First-principles data

1. C₆H₁₆Al₂Cl₄N₂ in P1̄, at 1 gigapascals: GLLB-SC directionally averaged hole effective mass (harmonic mean) 3.063 m_e
2. ordered K₂Na₀.₂₅Li₀.₇₅As in Imm2: evGW0@PBEsol calculated energy band gap 1.0 eV
3. ordered MoS₀.₅Se₁.₅ in P3m1, (0001)-plane biaxial strain: -3%: r2SCAN+D3(BJ) a 3.170 angstrom, c-axis length 13.00 angstrom, theoretical density 6.766 g/cm³, average distance from each atom to its closest neighbor 2.466 angstrom, minimum first-shell distance around Mo 2.392 angstrom, longest Mo–X distance (X = first-shell neighbor) 2.509 angstrom
4. Gd2S3-type Y₂O₃ in Pnma: PBEsol (remark: doubtful) directionally averaged hole effective mass (harmonic mean) 1.266 m_e
5. GdPd₂Ga₃ in P6/mmm: PBEsol+SOC total magnetic moment per atom 1.2 Bohr magnetons per atom
6. Pt₇Ni₅ in Pmm2, (010)-plane biaxial strain: -2%: PET-OMat-S (machine-learned potential) volume per atom 14 Å³/atom
7. ordered Mg₀.₂₅Cd₀.₂₅Hg₀.₅Se in P3m1, ordered, space group P3m1, 10% unlike pairs: PET-OMat-S (machine-learned potential) volume per atom 30 Å³/atom
8. ordered Al₀.₈₇₅In₀.₁₂₅P in P3̄m1: r2SCAN+D3(BJ) DOS within ~0.4 eV of E_F 0.174 states/eV per atom
9. MnFe in P4/mmm: RPA@PBEsol (remark: doubtful: it includes the strain energy of another functional's geometry) ΔE_f 0.2 eV per atom
10. Mg₄Ir₃RhPt₄Zn₄ in P4̄3m: MACE-MPA-0 (machine-learned potential) lowest q = 0 optical phonon frequency ν_opt (minus sign if imaginary) 61.88 cm⁻¹
11. NaHg₂InS₄ in Cm, in the unit cell of AgHg₂InS₄: HSE06 energy at which optical absorption first reaches 10 per micrometre 2.760 eV, reflectivity at 589 nm 19.75 %, refractive index at 589 nm 2.557, imaginary part of the refractive index at 589 nm 0.306, refractive index at 193 nm 2.212, imaginary part of the refractive index at 193 nm 0.973
12. BaIn6Al2 in P4/mmm: r2SCAN (remark: doubtful) DOS within ~0.2 eV of E_F 0.547 states/eV per atom
13. CaAu3Ga in I4mm: MACE-MPA-0 (machine-learned potential) (remark: without LO-TO splitting) ω_max(Γ) 218 cm⁻¹
14. VZnGa₂ in I4̄m2, under uniaxial strain of -1.2% in the [001] direction: PBEsol+DMFT largest paramagnetic-state d-shell local moment at long times 0.524 μB, largest instantaneous d-shell moment m_inst 2.011 μB, quasi-particle mass in units of the bare band mass 1.475
15. ordered Ga₀.₈Al₀.₂P in I4̄m2, at 3 gigapascals: r2SCAN (remark: doubtful) refractive index at 193 nm 1.722
16. PdAu₄ in Immm: PET-OMAD-S (machine-learned potential) (remark: without LO-TO splitting) ω_max(Γ) 167 cm⁻¹
17. Ag₂SnS₂Te in Cmc2₁, under uniaxial strain of +1% in the [100] direction: AM05 volume per atom 27 Å³/atom
18. CdZrN₂ in I4₁/amd: r2SCAN calculated energy band gap 0.9 eV
19. C₁₀H₁₂Cl₂AuN₄O₂ in P1̄: r2SCAN+D3(BJ) volume per atom 10 Å³/atom
20. S in P4₁2₁2, at 4 gigapascals: PET-OMat-S (machine-learned potential) (remark: doubtful: it includes the strain energy of another functional's geometry) enthalpy relative to the P42/mnm phase -21.41 meV/atom
21. Zn5HgSe6 in P1: AK13 50th-percentile optical transition energy 4.862 eV
22. Hf₆InGaN in P3m1: PBEsol ΔE_f -0.6 eV per atom
23. Sn5S7 in P-3m1, -1.6% biaxial strain in the (0001) plane: rev-vdW-DF2 (remark: doubtful) ΔE vs. the undeformed cell 3.345 meV/atom
24. hexagonal LiO in P6₃/mmc, P63/mmc starting geometry: r2SCAN calculated energy band gap 2.8 eV [lab value: optical gap = 3.0 eV (powder, 295 K, UV/Vis diffuse reflectance)]